Compound	Space group	System	Theory	Remark	Volume [A^3/atom]	experiment
ordered Sn0.25Si0.75C	P3m1	under biaxial strain of +1.5% in the (0001) plane	PET-MAD-S 1.6 (machine-learned potential)	-	12.1	-
CuAu-I ordered InGaAs2	P-4m2	-	GGA-PBEsol	-	25.5	-
ordered PbSn2Se1.5Te1.5	P2/m	under biaxial strain of -1.2% in the (001) plane	DFT-LDA	-	28.1	-
Cd2ZnTe3	Imm2	under biaxial strain of -2% in the (010) plane	PET-MAD-S 1.6 (machine-learned potential)	-	32.1	-
ordered SnS0.5Se0.5	Amm2	at 0.5 gigapascals	DFT-LDA	-	23.8	-
MnSeO4	Cmcm	ferromagnetically ordered	GGA-PBE	-	13.8	MnSeO4 (Pnma): volume 13.39 Å³/atom (diffraction)
Cu2ZnSnO4	P-3m1	under biaxial strain of -1% in the (0001) plane	rigid-ion Morse (force field)	-	13.0	-
Ge2C	P-3m1	-	GFN1-xTB (tight binding)	-	16.7	-
orthorhombic PtSi	Pnma	-	PET-OMAD-S (machine-learned potential)	-	14.9	volume 14.79 Å³/atom (diffraction)
ordered In0.25Sc0.25Al0.5N	P3m1	at 9 gigapascals	r2SCAN meta-GGA	-	12.1	-
neighborite (NaMgF3)	-	uniaxial strain ε = +3% along [100]	PBE+D3	-	12.0	unstrained NaMgF3 (Pnma): volume 11.21 Å³/atom (200 K, diffraction)
ordered Hf0.5Zr0.5Pt2	F-43m	-	GGA-PBEsol	-	17.0	-
ordered Sc0.75Ga0.25N	C2/m	at 6 gigapascals	SevenNet-l3i5 (machine-learned potential)	-	10.9	-
As2SiO5	Cmc2_1	-	MACE-MPA-0 (machine-learned potential)	doubtful: it relaxed to a cell whose proportions differ from the given one's by over 8%	15.4	-
L12 PtCu3	-	-	vdW-DF2	-	14.3	-
GdPt2GeSi	P4/nmm	-	PBE+U	-	18.4	-
η-Hf3N2	R-3m	+2% uniaxial strain along [0001]	r2SCAN meta-GGA	-	13.9	-
Mn3Ga2Al10	Cm	-	GGA-PBE	-	14.6	-
ordered PbSe0.875Te0.125	C2/m	-	PET-OMAD-S (machine-learned potential)	-	29.0	-
Pb4HfZrSn2O12	Amm2	-	PET-OMAD-S (machine-learned potential)	-	14.0	-
PbSiGe2	P3m1	-	GGA-PBEsol	-	25.9	-
rutile TiO2	P4_2/mnm	under biaxial strain of +0.5% in the (001) plane	GFN1-xTB (tight binding)	-	9.3	unstrained TiO2 (P42/mnm): volume 10.40 Å³/atom (diffraction)
ordered Cd0.5Zn0.5O	Cm	under biaxial strain of +1.5% in the (001) plane	CHGNet 0.3.0 (machine-learned potential)	-	14.8	-
GaBP2	P-4m2	under biaxial strain of -3% in the (001) plane	GGA-PBE	-	15.2	-
ordered KCl0.5Br0.5	R-3m	under biaxial strain of +0.5% in the (0001) plane	AM05	-	34.6	-
CdSnO3	C2/m	+2.4% uniaxial strain along [010]	MACE-MPA-0 (machine-learned potential)	-	14.2	-
orthorhombic tridymite (SiO2)	C222_1	under biaxial strain of +2% in the (100) plane	GGA-PBE	-	16.6	unstrained SiO2 (C2221): volume 15.08 Å³/atom (diffraction)
Mn2CuAuIn8	P422	-	GGA-PBE	-	21.4	-
MoRu	P-6m2	under biaxial strain of -3.6% in the (0001) plane	GGA-PBE	-	14.1	-
Fe4Co3Ni	P4/mmm	-	GGA-PBEsol	-	11.1	-
VSi3C4	P3m1	-	GGA-PBEsol	-	10.6	-
ordered LaScSn0.5Si0.5	I4mm	under biaxial strain of +0.5% in the (001) plane	GGA-PBEsol	-	26.5	-